formula  symmetry  case  method  result  lab value
GaH₄Rb  F4̄3m  +1% biaxial strain in the (111) plane  r²SCAN  lattice constant a 7.581 Å; density ρ 2.428 g/cm3; mean nearest-neighbor separation 1.841 Å; minimum distance from Rb to its nearest neighbors 3.140 Å; first-shell Rb bond distance (max.) 3.166 Å; strain component in the direction normal to (111) -0.764 %  -
HfTa2WO10  P4mm  -  HSE06  lattice constant a 7.103 Å; c 4.005 Å; density ρ 7.266 g/cm3; mean nearest-neighbor separation 1.840 Å; minimum distance from Ta to its nearest neighbors 1.801 Å; first-shell Ta bond distance (max.) 1.898 Å  -
CsAlC2O6  R-3  -  HSE06  lattice constant a 4.731 Å; c 20.45 Å; density ρ 3.519 g/cm3; mean nearest-neighbor separation 1.518 Å; mean nearest-neighbour (NN) separation for oxygen 1.278 Å  -
MgSTe₂Zn₂  Imm2  -  r²SCAN  lattice constant a 4.218 Å; lattice parameter b 4.262 Å; c 17.81 Å; density ρ 4.588 g/cm3; mean nearest-neighbor separation 2.537 Å; average bond length from Te to its 4 closest atoms 2.659 Å  -
BaSr3SbBr5  Imm2  -  r²SCAN  lattice constant a 4.783 Å; lattice parameter b 8.676 Å; c 18.18 Å; density ρ 4.056 g/cm3; mean nearest-neighbor separation 3.157 Å; minimum distance from Sb to its nearest neighbors 3.228 Å  -
MgAl2Se4  I-42m  -  r²SCAN  lattice constant a 5.462 Å; c 11.87 Å; density ρ 3.697 g/cm3; mean nearest-neighbor separation 2.433 Å; minimum distance from Mg to its nearest neighbors 2.565 Å; first-shell Mg bond distance (max.) 2.565 Å  -
YSc2GaN4  Cmmm  -0.8% biaxial strain in the (001) plane  r²SCAN  lattice constant a 6.287 Å; lattice parameter b 9.204 Å; c 3.220 Å; density ρ 5.428 g/cm3; mean nearest-neighbor separation 2.229 Å; minimum distance from Ga to its nearest neighbors 2.168 Å  -
Al₅As₂P₂Sb  R3m  -  r²SCAN  lattice constant a 4.024 Å; c 49.46 Å; density ρ 3.365 g/cm3; mean nearest-neighbor separation 2.431 Å  -
SrCa2O3  P-3m1  at 6 GPa  r²SCAN  lattice constant a 3.416 Å; c 8.399 Å; density ρ 4.222 g/cm3; mean nearest-neighbor separation 2.402 Å; minimum distance from Ca to its nearest neighbors 2.384 Å; first-shell Ca bond distance (max.) 2.384 Å  -
F₈MgSrZn₂  Cmmm  +2.4% biaxial strain in the (001) plane  r²SCAN  lattice constant a 6.853 Å; lattice parameter b 7.200 Å; c 6.532 Å; density ρ 4.067 g/cm3; mean nearest-neighbor separation 2.062 Å; minimum distance from Zn to its nearest neighbors 2.008 Å  -
NbF4  I4/mmm  -  r2SCAN+rVV10  lattice constant a 4.069 Å; c 7.793 Å; density ρ 4.348 g/cm3; mean nearest-neighbor separation 1.939 Å; minimum distance from F to its nearest neighbors 1.876 Å; first-shell F bond distance (max.) 2.034 Å  a = 4.081, c = 8.162 Å (powder X-ray diffraction), density 4.01 g/cm³ (tetragonal, 298 K)
rhombohedral AlBiO₃  -  -  HSE06  lattice constant a 5.366 Å; c 13.38 Å; density ρ 8.479 g/cm3; mean nearest-neighbor separation 1.943 Å; average bond length from Al to its 6 closest atoms 1.925 Å  a = 5.375, c = 13.391 Å (powder), density 8.201 g/cm³ (perovskite, from unit-cell volume)
ClI₃Sb₄Se₄  Cm  -  r2SCAN+D3(BJ)  lattice constant a 26.76 Å; lattice parameter b 4.091 Å; c 7.058 Å; density ρ 5.259 g/cm3; mean nearest-neighbor separation 2.876 Å; β angle of the conventional unit cell 94.99 deg  -
BaMg₅P₄  P3̄m1  +0.75% uniaxial strain along [1-100]  r²SCAN  lattice constant a 4.275 Å; c 14.14 Å; density ρ 2.856 g/cm3; mean nearest-neighbor separation 2.673 Å; minimum distance from P to its nearest neighbors 2.574 Å; first-shell P bond distance (max.) 2.933 Å  -
CSi  Imm2  -  r²SCAN  lattice constant a 3.068 Å; lattice parameter b 5.636 Å; c 5.221 Å; density ρ 2.950 g/cm3; mean nearest-neighbor separation 1.753 Å; minimum distance from C to its nearest neighbors 1.627 Å  CSi (phase not stated): density 3.2 g/cm³ (fibre)
ClH₂HgN  Pmma  -1% uniaxial strain along [010]  HSE06+D3  lattice constant a 6.798 Å; lattice parameter b 4.341 Å; c 5.106 Å; density ρ 5.556 g/cm3; mean nearest-neighbor separation 1.488 Å; minimum distance from Hg to its nearest neighbors 2.086 Å  unstrained ClH2HgN (Pmm2): density 5.7 g/cm³ (powder, direct density measurement)
Cl₂Fe₂OS₂Sr₂  I4/mmm  -2% uniaxial strain along [001]  r²SCAN  lattice constant a 4.251 Å; c 19.03 Å; density ρ 4.230 g/cm3; mean nearest-neighbor separation 2.565 Å; minimum distance from S to its nearest neighbors 2.661 Å; first-shell S bond distance (max.) 2.661 Å  -
c-BP  -  -3.6% biaxial strain in the (111) plane  r²SCAN  lattice constant a 4.434 Å; density ρ 3.187 g/cm3; mean nearest-neighbor separation 1.908 Å; minimum distance from B to its nearest neighbors 1.908 Å; first-shell B bond distance (max.) 1.955 Å; strain component in the direction normal to (111) 0.674 %  unstrained BP (cubic, F-43m): density 2.97 g/cm³; unstrained BP (sphalerite, F-43m): a = 4.538 Å (298 K, low-temperature form)
Li2PtO3  C2/m  -  r²SCAN  lattice constant a 5.195 Å; lattice parameter b 8.986 Å; c 5.071 Å; density ρ 7.673 g/cm3; mean nearest-neighbor separation 2.055 Å; β angle of the conventional unit cell 110.0 deg  a = 5.184 Å (on the paper's own axes)
CuMgP  P6̄2m  -  r²SCAN  lattice constant a 6.315 Å; c 3.800 Å; density ρ 4.511 g/cm3; mean nearest-neighbor separation 2.479 Å  -
Mg₂STe  R3m  -  r²SCAN  lattice constant a 4.269 Å; c 21.10 Å; density ρ 3.115 g/cm3; mean nearest-neighbor separation 2.539 Å; smallest separation between any magnesium atom and another atom 2.444 Å  -
SSe₃Sn₄  R3̄m  -2.4% uniaxial strain along [1-100]  r²SCAN  lattice constant a 4.150 Å; c 41.68 Å; density ρ 5.872 g/cm3; mean nearest-neighbor separation 2.951 Å; minimum distance from Sn to its nearest neighbors 2.895 Å; first-shell Sn bond distance (max.) 3.001 Å  -
calcite-type BGaO₃  -  -1.6% uniaxial strain along [0001]  PBEsol  lattice constant a 4.604 Å; c 13.95 Å; density ρ 5.002 g/cm3; mean nearest-neighbor separation 1.504 Å; minimum distance from O to its nearest neighbors 1.382 Å; first-shell O bond distance (max.) 1.382 Å  unstrained BGaO3 (R-3c): a = 4.566, c = 14.176 Å (single crystal, 100 K, single-crystal X-ray diffraction)
AlIn₂N₄Sc  P2/m  -  PBEsol  lattice constant a 5.461 Å; lattice parameter b 3.169 Å; c 5.473 Å; density ρ 6.649 g/cm3; mean nearest-neighbor separation 2.183 Å; β angle of the conventional unit cell 109.4 deg  -